Task: estimate the PBE result for orthorhombic ReTaTe₄ [Pmma, #51].
Answer: magnetization M 0.00 μB/atom

Q: What does r²SCAN give for tetragonal PtCa₂H₄ [I4/mmm, #139]?
A: The magnetization M is 0.00 μB/atom.

Q: What does r²SCAN give for monoclinic Al₂Ga₃SbAs₄ [C2, #5]?
A: The magnetization M is 0.00 μB/atom.

Task: estimate the r²SCAN result for tetragonal ScCs₂F₅ [P4/mmm, #123].
Answer: magnetization M 0.00 μB/atom

Measurements on EuSe2 (I4/mcm) find a saturation moment per atom of 2.333 μB (tetragonal, single crystal, in a saturating field, 2 K, isothermal magnetisation).
Q: What does r²SCAN+rVV10 give for tetragonal EuSe₂ [I4/mcm, #140] (remark: the magnetic order is undecided)?
A: The magnetization M is 2.33 μB/atom.

Task: estimate the r²SCAN result for hexagonal WTa₄C₃ [P6₃/mmc, #194].
Answer: magnetization M 0.00 μB/atom

Q: What does r²SCAN+rVV10 give for tetragonal SnThPo [P4/nmm, #129]?
A: The magnetization M is 0.00 μB/atom.

Task: estimate the PBE result for C11b NbSi₂ [I4/mmm, #139].
Answer: magnetization M 0.00 μB/atom